Q: What does HSEsol give for O2 Se1 [P42/mbc]?
A: The calculated band gap Eg is 5.2 eV.

Task: estimate the r2SCANh result for EuWO4 [I41/a].
Answer: unit cell dimension a 5.400 Å and cell parameter along the c axis 11.842 Å
When it is measured, a = 5.411, c = 11.936 Å (scheelite type).

Q: What does rev-vdW-DF2 give for Ga1 Pd1 [P213]?
A: The V/N is 15 Å³ per atom.
In the lab, Ga1 Pd1 (P213) shows a volume of 14.68 Å³/atom (295 K, diffraction).

Task: estimate the HSE06 result for hexagonal ReB2.
Answer: isotropic modulus of rigidity 303 GPa, isotropic Young's modulus 713 GPa, isotropic Poisson's ratio 0.178, single-crystal elastic constant C11 700 GPa, single-crystal elastic constant C12 174 GPa and single-crystal elastic constant C13 128 GPa
As measured, it has a shear modulus of 273 GPa (hexagonal ReB2 type, 295 K, resonant ultrasound spectroscopy), a Young's modulus of 661 GPa (hexagonal ReB2 type, 295 K, resonant ultrasound spectroscopy), a Poisson's ratio of 0.163 (polycrystal, 300 K, resonant ultrasound spectroscopy), a C11 of 674 GPa (hexagonal ReB2 type, 295 K, resonant ultrasound spectroscopy), a C12 of 192 GPa (hexagonal ReB2 type, 295 K, resonant ultrasound spectroscopy) and a C13 of 185 GPa (295 K, resonant ultrasound spectroscopy).

Q: What does r2SCANh give for EuO [Fm-3m]?
A: The E_f is -3.0 eV atom⁻¹.
When it is measured, the formation enthalpy is -592 kJ/mol, or -3.068 eV/atom (298 K).

Task: estimate the revPBE result for Ca1 Cu1 O7 P2 [P21/c].
Answer: spin contribution to the Cu magnetic moment 0.65 μB

Q: What does PBE0, Reuss's bound, as under hydrostatic pressure give for brucite (Mg(OH)2)?
A: The incompressibility is 34 GPa.
Experiment gives it a bulk modulus of 39.6 GPa (brucite (CdI2-type, trigonal), 300 K, synchrotron powder X-ray diffraction under pressure).

Q: What does MS2 give for C14 TiCr2 [P63/mmc]?
A: The isotropic modulus of rigidity is 69.0 GPa, the isotropic Young's modulus is 187 GPa, the isotropic Poisson's ratio is 0.356, the single-crystal elastic constant C11 is 335 GPa, the single-crystal elastic constant C12 is 156 GPa and the single-crystal elastic constant C13 is 161 GPa.

Q: What does r2SCAN+rVV10 give for Cl3 Ga1 [C2/m]?
A: The calculated band gap Eg is 4.7 eV.

Task: estimate the B3LYP result for K [Im-3m].
Answer: V/N 75 Å³ per atom
As measured, K (Im-3m) has a volume of 72.23 Å³/atom (78 K, diffraction).

Task: estimate the HSEsol result for Co1 Sc2 [I4/mcm].
Answer: V/N 19 Å³ per atom
Experiment gives it a volume of 19.04 Å³/atom (diffraction).

Task: estimate the revPBE result for A15 Nb3Sn [Pm-3n].
Answer: total magnetic moment per atom 0.0 μ_B/atom